Simulation summary

We ran PET-OMAD-S (machine-learned potential) on ordered Ba0.5Ca0.5Mg2As2 (Cmmm, No. 65) and found that its formation energy per atom is -0.83 eV atom⁻¹.
When lanthanum gallate (Pm-3m, No. 221) is calculated with vdW-DF-C09, the formation energy per atom is -3.02 eV atom⁻¹.
We ran SG4 on BaCaIr3Rh (R-3m) and found that its formation energy per atom is -0.15 eV atom⁻¹.
When Ga2Bi2S5 (P-3m1, No. 164) is calculated with optB88-vdW (remark: doubtful: it includes the strain energy of another functional's geometry), the formation energy per atom is -0.54 eV atom⁻¹.
When Sn3SeTe2 (C2/c) is calculated with MACE-MPA-0 (machine-learned potential), the formation energy per atom is -0.34 eV atom⁻¹.
We ran DFT-LDA on Pb2GeCdTe4 (Cmmm) and found that its formation energy per atom is -0.22 eV atom⁻¹.
When Sr2IrPtSi2 (P-4m2, No. 115) is calculated with BLYP, the formation energy per atom is -0.75 eV atom⁻¹.
We ran HSE06 hybrid DFT on CaTiN2 (I-42d, No. 122) (remark: doubtful: it includes the strain energy of another functional's geometry) and found that its formation energy per atom is -1.46 eV atom⁻¹.
We ran GGA-PBEsol on Ta4C3P (R-3m) and found that its formation energy per atom is -0.67 eV atom⁻¹.
When Hf3MoC4 (I4/mmm, No. 139) is calculated with r2SCAN meta-GGA, the formation energy per atom is -0.83 eV atom⁻¹.
When ZnCrF6 (R-3, No. 148) is calculated with HSE06 hybrid DFT, the formation energy per atom is -2.57 eV atom⁻¹.
When C4H4Br2HgN2 (C2/c) is calculated with r2SCAN+D3(BJ), the formation energy per atom is -0.13 eV atom⁻¹.
We ran PET-OMat-S (machine-learned potential) on Mg3Zn3Se5Te (P3m1, No. 156) and found that its formation energy per atom is -0.93 eV atom⁻¹.
We ran SG4 on K2CeCu2S4 (C2/m, No. 12) (remark: doubtful: it includes the strain energy of another functional's geometry) and found that its formation energy per atom is -1.15 eV atom⁻¹.
When MnAu8Cu2 (C2/m, No. 12) is calculated with r2SCAN meta-GGA, the formation energy per atom is -0.10 eV atom⁻¹.
When K4Cd4As2BiSb (I4mm, No. 107) is calculated with GGA-PBEsol, the formation energy per atom is -0.37 eV atom⁻¹.
When Cs2Rb2KCuSb2 (R-3m, No. 166) is calculated with GGA-PBEsol, the formation energy per atom is -0.33 eV atom⁻¹.
We ran WC on Zr3NbIn2C2 (P3m1, No. 156) (remark: doubtful: it includes the strain energy of another functional's geometry) and found that its formation energy per atom is -0.72 eV atom⁻¹.
When Cs2AgPbBr5Cl (I4mm) is calculated with DFT-LDA, the formation energy per atom is -1.49 eV atom⁻¹.
When Tl2Sc2As2O (I4/mmm) is calculated with r2SCAN meta-GGA (remark: doubtful: it includes the strain energy of another functional's geometry), the formation energy per atom is -1.38 eV atom⁻¹.
When VPt3 (P63/mmc) (spins ferromagnetic) is calculated with r2SCAN+rVV10, the formation energy per atom is -0.50 eV atom⁻¹. In experiments on VPt3 (I4/mmm), the formation enthalpy is -0.284 eV/atom (direct synthesis calorimetry at 1473 K).
We ran r2SCAN+rVV10 on TiSTe (R-3m, No. 166) (remark: doubtful: it includes the strain energy of another functional's geometry) and found that its formation energy per atom is -1.22 eV atom⁻¹.
When Cu5Cd2Al (I4/mmm, No. 139) is calculated with r2SCAN meta-GGA, the formation energy per atom is -0.05 eV atom⁻¹.
When niobium dioxide (P-6m2, No. 187) is calculated with MACE-MPA-0 (machine-learned potential) (remark: doubtful: it includes the strain energy of another functional's geometry), the formation energy per atom is -2.28 eV atom⁻¹. Measurements on NbO2 (I41/a) find a formation enthalpy of -798.15 kJ/mol (298 K).
When CsAgPdSe2 (Imm2) is calculated with r2SCAN meta-GGA, the formation energy per atom is -0.47 eV atom⁻¹.
When Pb2SnSiAs4 (I-42m) is calculated with DFT-LDA (remark: doubtful: it includes the strain energy of another functional's geometry), the formation energy per atom is 0.21 eV atom⁻¹.
When ordered Sc2Si1.5Ge0.5O7 (R-3m, No. 166) is calculated with DFT-LDA (remark: doubtful: it includes the strain energy of another functional's geometry), the formation energy per atom is -3.37 eV atom⁻¹.
We ran r2SCAN meta-GGA on Mg2LaBiO6 (R3, No. 146) (R3 order with 50% unlike pairs) and found that its formation energy per atom is -2.43 eV atom⁻¹.
When MgFe2B2 (I4/mmm, No. 139) is calculated with GGA-PBEsol, the formation energy per atom is -0.23 eV atom⁻¹.
We ran HSE06 hybrid DFT on CaLaNi4As4 (P4/mmm, No. 123) and found that its formation energy per atom is -0.85 eV atom⁻¹.
We ran GGA-PBEsol on MoO2 (C2/m) and found that its formation energy per atom is -1.77 eV atom⁻¹. In experiments on MoO2 (P21/c), the formation enthalpy is -142.8 kcal/mol, or -2.064 eV/atom.
When MgTlO6Cl (P312) is calculated with SevenNet-0 (machine-learned potential), the formation energy per atom is -0.21 eV atom⁻¹.